| Compound | Symmetry | System | expt. | Theory | Remark | Result |
|---|---|---|---|---|---|---|
| orthorhombic Sc2Ba2O5 | Ima2, no. 46 | - | - | DFT (PBEsol) | - | calculated width of the largest electronic gap close to EF 2.854 eV; calculated HOMO-LUMO gap 2.854 eV |
| indium vanadate-V | - | Br_O center (2-fold site), 1/16 substitution | - | r2SCAN meta-GGA | doubtful | calculated width of the largest electronic gap close to EF 1.437 eV |
| monoclinic Pb5SSe3Te | Cm, no. 8 | V_Se (q = 0) center (site 1 of 3), supercell of 30 atoms | - | GW (G₀W₀@PBEsol) | - | calculated width of the largest electronic gap close to EF 0.540 eV; calculated HOMO-LUMO gap 0.540 eV |
| orthorhombic CaZrO3 | Pnma | Rh substituting for Ca, 1 in 8 | - | r2SCAN meta-GGA | - | calculated width of the largest electronic gap close to EF 1.378 eV; calculated HOMO-LUMO gap 1.237 eV |
| CsHS | I4/m | - | - | LAK | - | calculated width of the largest electronic gap close to EF 3.939 eV; calculated HOMO-LUMO gap 3.939 eV |
| monoclinic Al3Ga5As4Sb4 | Cm, no. 8 | Bi_Sb center (site 1 of 4), 1/8 substitution | - | r2SCAN0 | - | calculated width of the largest electronic gap close to EF 1.506 eV; calculated HOMO-LUMO gap 1.506 eV |
| BaTiAs2O8 | P-3 | neutral Ti interstitial, 36-atom cell | - | DFT (PBEsol) | - | calculated width of the largest electronic gap close to EF 1.923 eV; calculated HOMO-LUMO gap 1.923 eV |
| tetragonal STO | I4/mcm, no. 140 | Lu_Sr center, 1/8 substitution | undoped SrTiO3 (perovskite, I4/mcm): band gap = 3.22 eV (single crystal, 8 K, photoluminescence) | HSE06 hybrid DFT | doubtful: the moment doesn't fit the electron count, so bands are partly filled on this k-mesh | calculated width of the largest electronic gap close to EF 3.559 eV; calculated HOMO-LUMO gap 0.000 eV; total magnetization of the cell 0.743 μ_B; maximum local spin moment 0.100 μ_B |
| monoclinic SnPdS4 | C2/m, no. 12 | S_i (q = 0) center, supercell of 36 atoms | - | DD-PBE0 | - | calculated width of the largest electronic gap close to EF 0.650 eV; calculated HOMO-LUMO gap 0.650 eV |
| monoclinic lanthanum tantalate | - | - | - | HSE06 hybrid DFT | - | calculated width of the largest electronic gap close to EF 4.978 eV; calculated HOMO-LUMO gap 4.978 eV |
| Na3WO4Cl | P4/nmm | - | - | CAM-B3LYP | - | calculated width of the largest electronic gap close to EF 9.306 eV; calculated HOMO-LUMO gap 9.306 eV |
| CuGa3As2Se2 | P-4m2 | Bi substituting for As, 1 in 8 | - | HSE06 hybrid DFT | - | calculated width of the largest electronic gap close to EF 0.678 eV; calculated HOMO-LUMO gap 0.678 eV |
| beta′-molybdenum(VI) oxide | - | Zr_Mo center (site 2 of 2), 1/8 substitution | undoped MoO3 (orthorhombic, Pnma): band gap = 3.03 eV (powder, UV-vis diffuse reflectance) | HSE06 hybrid DFT | doubtful: the cell isn't fully relaxed | calculated width of the largest electronic gap close to EF 2.093 eV; calculated HOMO-LUMO gap 2.093 eV; total magnetization of the cell 2 μ_B; maximum local spin moment 0.829 μ_B |
| Hf3S5Te | P31m | neutral Te vacancy, 54-atom cell | - | HSE06+D3(BJ) | - | calculated width of the largest electronic gap close to EF 1.411 eV |
| rock-salt potassium bromide | Fm-3m, no. 225 | Na_K center, 1/16 substitution | undoped KBr (Fm-3m): band gap = 7.4 eV | GW (G₀W₀@r2SCAN) | - | calculated width of the largest electronic gap close to EF 6.906 eV; calculated HOMO-LUMO gap 6.906 eV |
| monoclinic ZnCd7Se8 | Cm, no. 8 | - | - | mBJ | - | calculated width of the largest electronic gap close to EF 2.003 eV; calculated HOMO-LUMO gap 2.003 eV |
| Ti2Fe3Sb2 | R3m | As substituting for Sb (13-fold site), 1 in 8 | - | HSE06 hybrid DFT | - | calculated width of the largest electronic gap close to EF 1.724 eV; calculated HOMO-LUMO gap 1.724 eV |
| α-germanium telluride | R3m, no. 160 | Mg_Ge center, 1/16 substitution | undoped GeTe (R3m): optical gap = 0.5 eV | WC | - | calculated width of the largest electronic gap close to EF 0.575 eV; calculated HOMO-LUMO gap 0.575 eV |
| K3NiO2 | P41212 | - | - | M05-2X | - | calculated width of the largest electronic gap close to EF 5.324 eV; calculated HOMO-LUMO gap 5.324 eV; maximum local spin moment 1.035 μ_B |
| trigonal KRb2At3 | P-3m1, no. 164 | - | - | r2SCAN+D3(BJ) | - | calculated width of the largest electronic gap close to EF 3.570 eV; calculated HOMO-LUMO gap 3.570 eV |
| cubic Ca4LiB3N6 | Im-3m, no. 229 | - | - | SG4 | - | calculated width of the largest electronic gap close to EF 2.137 eV; calculated HOMO-LUMO gap 2.137 eV |
| tetragonal CdSiP2 (cadmium silicon phosphide) | I-42d, no. 122 | - | band gap = 2.2 eV (chalcopyrite, 0 K) | HSE06 hybrid DFT | - | calculated width of the largest electronic gap close to EF 1.984 eV; calculated HOMO-LUMO gap 1.984 eV |
| triclinic Au2SeCl2 | P-1, no. 2 | Bi_Se center, 25% Bi substitution | - | HSE06+D3(BJ) | - | calculated width of the largest electronic gap close to EF 0.606 eV; calculated HOMO-LUMO gap 0.000 eV |
| LiNbO3-type magnesium titanate | R3c, no. 161 | Sc_Ti center, 1/8 substitution | undoped MgTiO3 (geikielite, R-3): band gap = 3.7 eV | HSE06 hybrid DFT | - | calculated width of the largest electronic gap close to EF 4.642 eV; calculated HOMO-LUMO gap 0.000 eV; total magnetization of the cell 1 μ_B; maximum local spin moment 0.158 μ_B |